Computed values

DFT-PBEsol run on Bi2 Ca1 O6 Sn1 in R3, #146 finished: lowest optical phonon at the zone centre (negative if imaginary) = 76.98 cm⁻¹, mean electronic relative permittivity = 5.656, long-wavelength refractive index (mean over directions) = 2.378, birefringence (extraordinary less ordinary index) = -0.078
HISS run on C1 Ga1 Nb1 Sc2 in P4/mmm, #123 (remark: without LO-TO splitting) finished: top optical phonon = 680 cm⁻¹
DFT-r2SCAN run on Br2 Ca1 Cl4 Sb1 Tl1 in C2, #5, +3% uniaxial strain along [001] finished: theoretical smallest direct gap = 3.417 eV
DFT-r2SCAN run on Lu2 O6 Pd1 Zn1 in R3̄, #148 finished: volume = 12 Å³ per atom
LAK run on As1 H1 Sr1 in P2₁/m, #11, -1.6% biaxial strain in the (010) plane finished: energy relative to the unstrained cell = 2.788 meV/atom, mean in-plane stress, positive in tension = -1.217 GPa
DFT (LDA) run on Cu1 Li1 Mg1 Sn1 in F4̄3m, #216 finished: energy of formation = -0.3 eV per atom
PBEsol+D3 run on wurtzite-stannite Ag₂ZnSiS₄ finished: energy of formation = -0.6 eV per atom
rVV10 run on Ba1 Bi2 S4 in R3̄m, #166 finished: hole mass (harmonic mean over directions) = 0.559 m_e, shear modulus (Hill average) = 21.48 GPa, Young's modulus (Hill average) = 54.62 GPa, elastic constant C11 = 81.36 GPa, elastic constant C12 = 25.97 GPa
GW (G0W0 from HSE06) run on Br1 F3 Pd1 Rb1 Tl1 in Pm, #6, +2% biaxial strain in the (001) plane finished: theoretical band gap = 4.9 eV
DFT-r2SCAN run on Mo3Rh in P63/mmc, on the lattice of Ru3Rh finished: mean distance to the nearest neighbour = 2.639 Å, mean distance from the Mo site to its 12 nearest neighbours = 2.673 Å
DFT-r2SCAN run on Ir1 Ta1 Zn1 in Imm2, #44 finished: volume = 15 Å³ per atom
DFT-HSE06 run on Nb2NiAl3 in R-3m finished: energy of formation = -0.6 eV per atom
r²SCAN+D4 run on Sb2Te3 in C2/m finished: volume = 33 Å³ per atom [experiment: Sb2Te3 (R-3m): volume 31.24 Å³/atom (diffraction)]
DFT-r2SCAN run on tetragonal BaWO₄ finished: lowest optical phonon at the zone centre (negative if imaginary) = 62.19 cm⁻¹, mean electronic relative permittivity = 3.267, long-wavelength refractive index (mean over directions) = 1.808, birefringence (extraordinary less ordinary index) = -0.001 [experiment: refractive index 1.84 (tetragonal, at 1064 nm)]
DFT-HSE06 run on Ni1 Pd2 Ta1 in P4/mmm, #123, -3.6% biaxial strain in the (001) plane finished: lowest optical phonon at the zone centre (negative if imaginary) = 93.30 cm⁻¹
PBEsol+DMFT run on Cl2 O2 Sc1 V1 in Pmm2, #25 finished: largest lasting moment of a d shell in the paramagnet = 1.971 μB, largest instantaneous moment of a d shell = 2.166 μB
PET-MAD-S 1.6 (machine-learned potential) run on La1 Pd1 Y1 Zn1 in F4̄3m, #216 finished: bulk modulus = 63 GPa
MS-PBEl run on Ni2 Rh1 Ta1 in P4/mmm, #123 (remark: doubtful: it includes the strain energy of another functional's geometry) finished: energy of formation = -0.4 eV per atom
optB88-vdW run on BFCl2 in Cmcm, at 6 GPa finished: theoretical smallest direct gap = 4.373 eV
PET-MAD-S 1.6 (machine-learned potential) run on Fr5CuO2Te in P4/mmm, -1% biaxial strain in the (110) plane finished: volume = 39 Å³ per atom
BEEF-vdW run on C1 N3 Nb4 in P2/m, #10 finished: energy of formation = -1.0 eV per atom
MACE-MPA-0+D3(BJ) (machine-learned potential) run on Ba2 O6 Se1 Zn1 in Fm3̄m, #225 finished: lowest optical phonon at the zone centre (negative if imaginary) = 120.5 cm⁻¹
DFT-PBEsol run on Hg1 Mg2 Pb1 in Fm3̄m, #225 (remark: without LO-TO splitting) finished: top optical phonon = 164 cm⁻¹
DFT-r2SCAN run on Cu2 S3 Si1 in Imm2, #44, on the lattice of Cu2GeS3 finished: theoretical band gap = 0.2 eV [experiment: unstrained Cu2 S3 Si1 (Cc): band gap 2.56 eV (powder)]